DFT results

crystal & space group & experiment & method & magnetization M [Bohr magnetons per atom] \\
\hline
TiFeCoSi & F$\bar{4}$3m & saturation moment per atom 0.3108 μB (magnetometry) & r2SCAN & 0.00 \\